First-principles data

With PET-OMAD-S+D3(BJ) (machine-learned potential), we obtain for WMoS4 [#187] (-1.5% equibiaxial strain in (0001)) an average volume per atom of 16 A^3/atom.
Calculations on Mg2HgIn2Ga [#6] with MACE-MPA-0 (machine-learned potential) yield an average volume per atom of 23 A^3/atom.
Experimentally, Te (P3121) has a volume of 33.94 Å³/atom (diffraction). Calculations on Te [C2/m] with DFT (LDA) (remark: doubtful: it relaxed to a cell whose proportions differ from the given one's by over 8%) yield an average volume per atom of 31 A^3/atom.
With MACE-MPA-0 (machine-learned potential), we obtain for HfZr2NbO8 [I-4] (-3% uniaxial strain along [001]) an average volume per atom of 11 A^3/atom.
Calculations on ThTc2Si2 [#139] (-1.6% equibiaxial strain in (001)) with optB86b-vdW yield an average volume per atom of 18 A^3/atom.
Calculations on Sb2V2P3Cl3 [#25] (under 2 GPa pressure) with AM05 yield an average volume per atom of 21 A^3/atom.
Calculations on SnGe3S4 [#12] (-2% equibiaxial strain in (001)) with DFT-r2SCAN yield an average volume per atom of 21 A^3/atom.
With PET-OMAD-S (machine-learned potential), we obtain for Sn2ZnSe3 [#164] an average volume per atom of 23 A^3/atom.
Calculations on InGaN2 [#8] (-0.75% equibiaxial strain in (010)) with MACE-MPA-0 (machine-learned potential) yield an average volume per atom of 14 A^3/atom.
Calculations on LuAlO3 [#194] (-1% equibiaxial strain in (10-10)) with DFT-PBEsol yield an average volume per atom of 11 A^3/atom.
Calculations on Ni2AgSn [#225] with PET-OMat-S (machine-learned potential) yield an average volume per atom of 15 A^3/atom.
Calculations on CaAgCoAs2 [#119] (-1.5% equibiaxial strain in (110)) with DFT-PBEsol (remark: not the ground state) yield an average volume per atom of 18 A^3/atom.
With DFT-PBEsol, we obtain for Ga2PSb [#160] (-2% equibiaxial strain in (0001)) an average volume per atom of 23 A^3/atom.
Calculations on InGaAl2N4 [#187] (under 2 GPa pressure) with PBE+D3(BJ)-ATM yield an average volume per atom of 12 A^3/atom.
Experimentally, unstrained Ag2O (Pn-3m) has a volume of 17.50 Å³/atom (diffraction). Calculations on cubic Ag2O ([110] axis strained uniaxially by +1.5%) with PET-MAD-S 1.6 (machine-learned potential) yield an average volume per atom of 18 A^3/atom.
As measured, Ti3Hg (Pm-3n) has a volume of 17.44 Å³/atom (diffraction). With DFT-PBE, we obtain for A15 Ti3Hg [Pm-3n] an average volume per atom of 18 A^3/atom.
Experimentally, Mn3PtN (Pm-3m) at ambient pressure has a volume of 12.53 Å³/atom (diffraction). Calculations on Mn3PtN [#166] (under 4 GPa pressure) with SevenNet-0 (machine-learned potential) yield an average volume per atom of 12 A^3/atom.
With DFT-PBE, we obtain for MgHgW2O8 [#3] an average volume per atom of 13 A^3/atom.
Calculations on W2MoSi6 [#21] (-0.5% equibiaxial strain in (001)) with PET-OMAD-S+D3(BJ) (machine-learned potential) yield an average volume per atom of 13 A^3/atom.
Calculations on Ba3PbNb2O9 [#194] (+1% equibiaxial strain in (0001)) with DFT-PBEsol yield an average volume per atom of 17 A^3/atom.
With MACE-MPA-0 (machine-learned potential), we obtain for PdRuCo4Pt2 [#10] an average volume per atom of 13 A^3/atom.
Calculations on Ba2LaCu3O7 [#47] with DFT-r2SCAN yield an average volume per atom of 14 A^3/atom.
Calculations on HfTiV2O8 [#3] with MACE-MPA-0 (machine-learned potential) yield an average volume per atom of 12 A^3/atom.
Calculations on MnSb2FeO6 [#15] with PBE+U yield an average volume per atom of 13 A^3/atom.
With PBE+D3(BJ), we obtain for TaPtAs2I2 [#6] an average volume per atom of 25 A^3/atom.
With DFT (LDA), we obtain for 3R-MoSSe [#160] an average volume per atom of 18 A^3/atom.
Measurements on Nb2O5 (C2/c) find a volume of 11.91 Å³/atom (diffraction). With SevenNet-l3i5 (machine-learned potential), we obtain for Nb2O5 [Cm] an average volume per atom of 14 A^3/atom.
In experiments on unstrained SiO2 (P6222), the volume is 13.23 Å³/atom (diffraction). Calculations on high quartz (SiO2) (+2.4% equibiaxial strain in (10-10)) with Tersoff (force field) yield an average volume per atom of 15 A^3/atom.
Calculations on MgZn3O4 [#160] ([1-100] axis strained uniaxially by +1%) with rigid-ion Morse (force field) yield an average volume per atom of 12 A^3/atom.
Experimentally, unstrained TiS3 (P21/m) has a volume of 18.12 Å³/atom (293 K, diffraction). With GFN1-xTB (tight binding), we obtain for TiS3 [#11] (+0.75% equibiaxial strain in (001)) an average volume per atom of 16 A^3/atom.
Calculations on HfAu [#221] with PET-OMat-S (machine-learned potential) yield an average volume per atom of 20 A^3/atom.
With DFT-PBE, we obtain for TaSi3C4 [#156] ([11-20] axis strained uniaxially by +3%) an average volume per atom of 12 A^3/atom.